We ran AFQMC on the volume (with the RPA's size correction and r²SCAN+rVV10's curve) on Ca2BaSb2 (P-3m1, no. 164) and found that its AFQMC bulk modulus is 36.8 GPa and its AFQMC equilibrium volume is 38.39 A^3/atom. We ran AFQMC on the volume (with the RPA's size correction) on Ca3BiP (Pm-3m) and found that its AFQMC bulk modulus is 42.2 GPa, its AFQMC equilibrium volume is 31.63 A^3/atom and its AFQMC volume correction is 1.2 %. We ran AFQMC on the volume (with the RPA's size correction) on AgAsO2 (C2, no. 5) and found that its AFQMC bulk modulus is 46.4 GPa, its AFQMC equilibrium volume is 16.79 A^3/atom and its AFQMC volume correction is 0.7 %. When antiperovskite Sr3SbN (Pm-3m, no. 221) is calculated with AFQMC on the volume (with the RPA's size correction and r²SCAN's curve), the AFQMC bulk modulus is 51.6 GPa and the AFQMC equilibrium volume is 27.63 A^3/atom. When CuBSeS (Cc) is calculated with AFQMC on the volume (with the RPA's size correction), the AFQMC bulk modulus is 118.8 GPa, the AFQMC equilibrium volume is 15.31 A^3/atom and the AFQMC volume correction is -0.7 %. When MgInAlTe4 (I-4) is calculated with AFQMC on the volume (with the RPA's size correction), the AFQMC bulk modulus is 29.5 GPa, the AFQMC equilibrium volume is 33.35 A^3/atom and the AFQMC volume correction is -2.9 %. We ran AFQMC on the volume (with the RPA's size correction) on GaCu2BSe4 (I-4, no. 82) and found that its AFQMC bulk modulus is 86.1 GPa, its AFQMC equilibrium volume is 19.14 A^3/atom and its AFQMC volume correction is -0.8 %. When Ti2CaSrO6 (Cmcm, no. 63) is calculated with AFQMC on the volume (with the RPA's size correction), the AFQMC bulk modulus is 189.7 GPa, the AFQMC equilibrium volume is 11.49 A^3/atom and the AFQMC volume correction is -0.6 %. When LiAgF2 (R-3m) is calculated with AFQMC on the volume (with the RPA's size correction), the AFQMC bulk modulus is 56.3 GPa, the AFQMC equilibrium volume is 12.17 A^3/atom and the AFQMC volume correction is 2.7 %. When spinel In2ZnO4 (Fd-3m, no. 227) is calculated with AFQMC on the volume (with the RPA's size correction), the AFQMC bulk modulus is 159 GPa, the AFQMC equilibrium volume is 12.64 A^3/atom and the AFQMC volume correction is -0.5 %. When BaAlGe5O2N7 (P1) is calculated with AFQMC on the volume (with the RPA's size correction), the AFQMC bulk modulus is 110.6 GPa, the AFQMC equilibrium volume is 13.93 A^3/atom and the AFQMC volume correction is -0.1 %. We ran AFQMC on the volume (with the RPA's size correction) on SnTiO4 (Cmmm, no. 65) and found that its AFQMC bulk modulus is 219.6 GPa, its AFQMC equilibrium volume is 11.16 A^3/atom and its AFQMC volume correction is -0.8 %. We ran AFQMC on the volume (with the RPA's size correction) on Ag2MgGeO4 (I-4) and found that its AFQMC bulk modulus is 99.3 GPa, its AFQMC equilibrium volume is 13.76 A^3/atom and its AFQMC volume correction is 0.2 %. When Sr3AsN (Pm-3m) is calculated with AFQMC on the volume (with the RPA's size correction and r²SCAN's curve), the AFQMC bulk modulus is 51.9 GPa and the AFQMC equilibrium volume is 26.19 A^3/atom. When β-SrCN2 (R-3m) is calculated with AFQMC on the volume (with the RPA's size correction), the AFQMC bulk modulus is 62.1 GPa, the AFQMC equilibrium volume is 17.02 A^3/atom and the AFQMC volume correction is -1.0 %. Experiment gives SrCN2 (R-3m) a volume of 17.12 Å³/atom (293 K, diffraction). When CdBeGe2N4 (I-4) is calculated with AFQMC on the volume (with the RPA's size correction), the AFQMC bulk modulus is 184 GPa, the AFQMC equilibrium volume is 11.13 A^3/atom and the AFQMC volume correction is 0.2 %. When YScO2(O2) (Cm) is calculated with AFQMC on the volume (with the RPA's size correction), the AFQMC bulk modulus is 167.9 GPa, the AFQMC equilibrium volume is 11.71 A^3/atom and the AFQMC volume correction is -0.1 %. When Ba2ZnP2O8 (C2/m, no. 12) is calculated with AFQMC on the volume (with the RPA's size correction), the AFQMC bulk modulus is 67 GPa, the AFQMC equilibrium volume is 16.04 A^3/atom and the AFQMC volume correction is -0.9 %. When CuGa2AsS2 (I-4m2) is calculated with AFQMC on the volume (with the RPA's size correction), the AFQMC bulk modulus is 86.4 GPa, the AFQMC equilibrium volume is 19.92 A^3/atom and the AFQMC volume correction is -0.3 %. When LiPN2 (I-42d, no. 122) is calculated with AFQMC on the volume (with the RPA's size correction), the AFQMC bulk modulus is 151.1 GPa, the AFQMC equilibrium volume is 9.25 A^3/atom and the AFQMC volume correction is -0.4 %. Measurements on it find a volume of 9.31 Å³/atom (diffraction). When PbCaF6 (Fm-3m, no. 225) is calculated with AFQMC on the volume (with the RPA's size correction), the AFQMC bulk modulus is 56.6 GPa, the AFQMC equilibrium volume is 19.57 A^3/atom and the AFQMC volume correction is -2.3 %. We ran AFQMC on the volume (with the RPA's size correction) on ZnBeO2 (I-42d) and found that its AFQMC bulk modulus is 158 GPa, its AFQMC equilibrium volume is 9.07 A^3/atom and its AFQMC volume correction is 1.2 %. We ran AFQMC on the volume (with the RPA's size correction and r²SCAN's curve) on AlRb2H4F (P4/mmm, no. 123) and found that its AFQMC bulk modulus is 22.6 GPa and its AFQMC equilibrium volume is 17.30 A^3/atom. We ran AFQMC on the volume (with the RPA's size correction) on Ca3PN (Pm-3m) and found that its AFQMC bulk modulus is 63.7 GPa, its AFQMC equilibrium volume is 20.95 A^3/atom and its AFQMC volume correction is 1.8 %. Experiment gives it a volume of 21.16 Å³/atom (diffraction).